Computed values

Formula  Space group  Case  Theory  Remark  Highest Γ-point phonon frequency [1/cm]  lab value
cubic iron monoaluminide  Pm3̄m  +2% [001] uniaxial strain, lateral dimensions fixed  EAM (force field)  without LO-TO splitting  253  -
wurtzite InAs  P63mc  +1% biaxial strain in the (11-20) plane, other dimensions held  LDA  without LO-TO splitting  215  InAs (P63mc): highest zone-centre phonon 217.2 cm⁻¹ (nanostructure, 78 K, Raman scattering)
zircon-type hafnium silicate  -  under uniaxial strain of +3.6% in the [100] direction  PET-MAD-S 1.6 (machine-learned potential)  without LO-TO splitting  987  unstrained HfSiO4 (I41/amd): highest zone-centre phonon 1018 cm⁻¹ (Raman spectroscopy)
tetragonal CaNa₂OF₂  P4/mmm  +0.5% (001) biaxial strain  PBEsol  without LO-TO splitting  402  -
cubic SiGe₇  P4̄3m  +2% (110) biaxial strain  AM05  without LO-TO splitting  366  -
cubic BYNO  Fm3̄m  under uniaxial strain of +1.5% in the [111] direction  PBE  without LO-TO splitting  768  unstrained Ba2YNbO6 (Fm-3m): highest zone-centre phonon 806 cm⁻¹ (powder, Raman)
tetragonal PbSnBa₂O₆  I4/m  -  SevenNet-l3i5 (machine-learned potential)  without LO-TO splitting  623  -
Ge5S2Se2Te  R-3m  -  PET-OMat-S (machine-learned potential)  without LO-TO splitting  234  -
CdMgCl₄  -  free-standing 2D crystal  LDA  doubtful; without LO-TO splitting  354  -
NiAg3  Pnnm  -  PET-OMat-S (machine-learned potential)  without LO-TO splitting  202  -
orthorhombic WTi  Cmmm  +1.6% (010) biaxial strain  EAM (force field)  without LO-TO splitting  265  -
WPI  -  free-standing 2D crystal  PET-OMat-S (machine-learned potential)  without LO-TO splitting  328  -
Mn3Co3In2  P-4m2  -  PET-OMat-S (machine-learned potential)  without LO-TO splitting  246  -
zinc-blende InSb  F-43m  -  r2SCAN  without LO-TO splitting  175  highest zone-centre phonon 180 cm⁻¹ (zinc blende, Raman spectroscopy)
hexagonal SnAl₂CdO₆  P6̄m2  -  LDA  without LO-TO splitting  755  -
rhombohedral Ir₃RuGeSi₃  R3  -  MACE-MPA-0 (machine-learned potential)  without LO-TO splitting  338  -
orthorhombic Ti₄Hf₃N₇  Immm  -  PET-OMat-S (machine-learned potential)  without LO-TO splitting  568  -
tetragonal TaLa₂KO₆  P4mm  -  MACE-MPA-0 (machine-learned potential)  without LO-TO splitting  732  -
NaAgO  I4/mmm  -1% uniaxial strain along [001]  PBE  without LO-TO splitting  481  -
monoclinic SnGe₂Si₃N₈  Pm  at 5 GPa  r2SCAN  without LO-TO splitting  1040  -
2H-SiGe  -  under uniaxial strain of -1.2% in the [112̄0] direction  PET-OMAD-S (machine-learned potential)  without LO-TO splitting  403  Si0.5Ge0.5 (diamond-type random alloy, Fd-3m): highest zone-centre phonon 490 cm⁻¹ (film, 300 K, Raman scattering)
monoclinic Nb₂AsP₃  Cm  -  PBEsol  without LO-TO splitting  393  -
B2 ruthenium aluminide  -  +2% (111) biaxial strain  CHGNet 0.3.0 (machine-learned potential)  without LO-TO splitting  196  -
tetragonal Ga₂Fe₃Nb₃C₂  P4̄m2  -  MACE-MPA-0 (machine-learned potential)  without LO-TO splitting  687  -